First-principles data

## Cd3Sn3S4Se2 [C2/m, #12]
PET-MAD-S 1.6 (machine-learned potential) results
remark: without LO-TO splitting
ω_max(Γ): 228 cm^-1

## Hf4Ru3Zn [P4/mmm, #123], at 4 gigapascals
HSE06 results
calculated energy band gap: 0.00 eV

## FeZn2Al6 [P-62m, #189], +1% (0001) biaxial strain
SCAN results
density of states N(E) averaged over approximately EF ± 0.2 eV: 0.413 states/eV per atom

## La3CuO6 [P2/m]
r2SCAN results
transverse sound velocity vt of the polycrystalline aggregate: 2.883 km s⁻¹
elastic-constant Debye temperature TD: 391.1 K

## KHgF3 [Pm-3m, #221]
HSE12s results
average volume per atom: 18.4 Å^3/atom
measured: KHgF3 (Cmmm): volume 17.15 Å³/atom (diffraction)

## C4Br4S3 [P-1, #2]
r2SCAN+D3(BJ) results
theoretical density: 3.063 g/cm3
average nearest-neighbor distance: 1.718 Å
cell parameter a: 7.778 Å
lattice parameter b: 8.155 Å
lattice constant c: 8.920 Å
avg. 1NN shell distance (Br site): 2.050 Å

## KNbI5Cl [P1, #1]
evGW0@r2SCAN results
calculated energy band gap: 1.91 eV

## tantalum monophosphide [P63/mmc, #194]
PBEsol results
density of states N(E) averaged over approximately EF ± 0.2 eV: 0.449 states/eV per atom
mean Fermi velocity ⟨vF⟩: 5.461 10⁵ m/s
isotropic shear modulus μ (Hill approximation): 36.47 GPa
Young's modulus (Voigt–Reuss–Hill average): 101.6 GPa
elastic stiffness constant C11: 223.1 GPa
elastic stiffness constant C12: 202.2 GPa

## ordered Y3Sc0.5In0.5N4 [C2/m, #12], +1% (001) biaxial strain
SevenNet-0 (machine-learned potential) results
average volume per atom: 14.4 Å^3/atom

## silicon diphosphate [P63/m, #176], +2% (0001) biaxial strain
HSE06@PBE results
calculated direct band gap: 7.950 eV

## NaAlSiSe4 [I-4, #82]
AM05 results
calculated direct band gap: 2.800 eV

## Ca2CrRh3 [R-3m, #166]
SevenNet-0 (machine-learned potential) results
elastic stiffness constant C44: 15.89 GPa
maximum zone-centre vibrational frequency of the computational cell: 287.4 cm^-1
Voigt-Reuss-Hill Poisson ratio ν_VRH: 0.406
speed of sound (longitudinal, polycrystalline): 4.537 km s⁻¹
transverse sound velocity vt of the polycrystalline aggregate: 1.807 km s⁻¹
elastic-constant Debye temperature TD: 232.0 K

## beta-tin Si [I41/amd]
r2SCAN+D4 results
density of states N(E) averaged over approximately EF ± 0.4 eV: 0.330 states/eV per atom
ΔE relative to P6/mmm: -5.03 meV atom⁻¹

## FeSb2O6 [P-31m, #162], P-31m-ordered, unlike-pair fraction 33%
PBEsol+DMFT results
largest long-lived d-shell local moment in the paramagnetic state: 4.613 μB
largest instantaneous d-shell moment m_inst: 4.656 μB

## Ba3SSe2 [P-3m1, #164]
PBEsol results
hole conductivity effective mass (directional harmonic mean): 0.494 m₀
isotropic shear modulus μ (Hill approximation): 23.75 GPa
Young's modulus (Voigt–Reuss–Hill average): 60.00 GPa
elastic stiffness constant C11: 71.99 GPa
elastic stiffness constant C12: 23.27 GPa

## TiNb2AlC2 [P63/mmc, #194]
HISS results
B0: 223 GPa

## MnBr3 [R-3], spins alternating (0001) planes
r2SCAN+rVV10 results
maximum spin magnetic moment on a single atom: 3.968 μB
energy difference ΔE with respect to the ferromagnetically initialised state: 26.67 meV per Mn atom

## Ga5NAs3Sb [Cm], on the lattice of In5NAs3Sb
PBEsol results
remark: doubtful: a control may not isolate what it is meant to, or may not be quite as described
density of states N(E) averaged over approximately EF ± 0.2 eV: 0.172 states/eV per atom

## Na2SnCl4 [Cmmm, #65]
PBEsol results
lowest zone-centre optic mode frequency (negative when imaginary): 46.57 cm^-1

## Ta2As2P [Cm, #8]
rMS-RPBEl results
density of states N(E) averaged over approximately EF ± 0.2 eV: 0.555 states/eV per atom

## BaZnPb2 [I4/mmm, #139]
MACE-MPA-0 (machine-learned potential) results
formation enthalpy: -0.26 eV atom⁻¹

## Mg5PdIn2 [I4/mmm, #139], +1% (001) biaxial strain
PBEsol results
calculated energy band gap: 0.00 eV

## ordered PbZr0.5Hf0.5O3 [P4mm, #99]
PBEsol results
average volume per atom: 14.2 Å^3/atom

## bismuth antimonate [Cmmm, #65]
r2SCAN results
formation enthalpy: -1.41 eV atom⁻¹